DFT results

At the MACE-MPA-0 (machine-learned potential) level, CdSnGeZnO₄ [#6] (+4.5% shear, axes [010] and [001]) shows an E_strain of 1.597 meV/atom and a tangential stress of 0.702 GPa.

According to r2SCAN, Ga₂Al₃P₃N₂ [#160] has a calculated band-gap energy of 0.0 eV.

At the PBEsol level, Mg₈SeSTe₆ [#6] (uniaxial [010] strain of -1%) shows a lowest zone-center optical phonon frequency (negative if imaginary) of 37.21 1/cm.

At the LDA level, YNi2P2 [P-3m1] (on the lattice of ScNi2P2) shows a density of states within about 0.2 eV of the Fermi energy of 0.679 states/eV per atom.

In experiments on Ba2GeO4 (orthorhombic, Pnma), the refractive index is 1.83 (at 589 nm, least principal value). According to G0W0+BSE, Ba₂GeO₄ [#139] has an exciton binding energy (lowest direct state) of 0.552 eV, an energy of the first bright exciton of 4.426 eV and a RI at 589 nm (incl. excitons) of 2.075.

At the PET-OMAD-S (machine-learned potential) level, the cesium sodium gallium chloride Cs₂NaGaCl₆ [#225] shows an atomic volume of 27 A^3/atom.

At the r2SCAN+rVV10 level, Au₂Al₂SeS₃ [#1] (remark: doubtful: it includes the strain energy of another functional's geometry) shows a ΔHf of -0.8 eV/atom.

At the PBEsol level, Zn2BiS [R-3m] shows an atomic volume of 20 A^3/atom.

At the PET-OMat-S (machine-learned potential) level, Y₃Ga intermetallic [#123] shows a ΔHf of -0.3 eV/atom.

Measurements on unstrained CoSi (B20 cubic, P213) find a highest zone-centre phonon of 423.4 cm⁻¹ (single crystal, 40 K, inelastic neutron scattering). According to r2SCAN, B20 CoSi (uniaxial [110] strain of +1.2%) (remark: without LO-TO splitting) has a maximum zone-center phonon frequency (no LO-TO splitting) of 442 1/cm.

At the HSEsol level, HfNi2Si2 [I4/mmm] (at 10 GPa) shows a density of states within about 0.2 eV of the Fermi energy of 0.329 states/eV per atom.

According to r2SCAN+rVV10, the potassium sodium copper phosphide KNa₂Cu₃P₂ [#166] has a calculated band-gap energy of 0.6 eV.

According to PBEsol, the lanthanum gold arsenide LaAuAs [#156] has a C13 of 70.08 GPa, a C33 of 88.40 GPa, a C44 of 51.89 GPa, a direction-averaged Drude plasma frequency of 3.479 eV, a ħω_p,ab of 3.325 eV and an intraband plasma frequency ωp (E ∥ c) of 3.770 eV.

At the HSE06 level, HfPtCuIn intermetallic [#216] shows a density of states within about 0.2 eV of the Fermi energy of 0.222 states/eV per atom and an average Fermi velocity of 5.723 10⁵ m/s.

At the Tersoff (force field) level, the zinc oxide ZnO (+4.5% shear, axes [0001] and [11̄00]) shows an E_strain of 3.028 meV/atom and a tangential stress of 1.681 GPa.

According to PBEsol, chalcopyrite ZnGeAs₂ [#122] ((110) plane strained biaxially by +1.2%) has an E_strain of 2.853 meV/atom and a direction-averaged in-plane stress σip (positive for tension) of 1.677 GPa.

At the PET-MAD-S 1.6 (machine-learned potential) level, SnGe₇Pb₄ [#156] shows an atomic volume of 30 A^3/atom.

According to HSE06, the zirconium ruthenium silicide ZrRu₂Si [#225] has a calculated smallest valence-to-conduction band gap at the same k-point of 1.017 eV.

According to PET-OMat-S (machine-learned potential), the beryllium sodium tin sulfide BeNa₂SnS₄ [#82] has a lowest zone-center optical phonon frequency (negative if imaginary) of 94.29 1/cm.

At the SCAN level, CsRbV2N4 [F-43m] (remark: doubtful: the cell and its end members may not have kept one structure) shows a RbVN₂–CsVN₂ mixing energy (Fd3̄m endmembers as reference) of -2.250 meV/atom.

At the SevenNet-0 (machine-learned potential) level, TaCo2Al [Fm-3m] (-2.25% biaxial strain in the (001) plane, other dimensions held) shows a lowest zone-center optical phonon frequency (negative if imaginary) of 84.25 1/cm.

At the r2SCAN level, the barium strontium cadmium arsenide BaSrCdAs₂ [#36] ((001) plane strained biaxially by -1%) (remark: without LO-TO splitting) shows a maximum zone-center phonon frequency (no LO-TO splitting) of 178 1/cm.

At the PBEsol level, K₂FeGeTe₄ [#121] (+1% uniaxial deformation along [001], cell otherwise fixed) shows a lowest zone-center optical phonon frequency (negative if imaginary) of 43.75 1/cm.

At the GAM level, Hf₅W intermetallic [#123] (remark: without LO-TO splitting) shows a maximum zone-center phonon frequency (no LO-TO splitting) of 156 1/cm.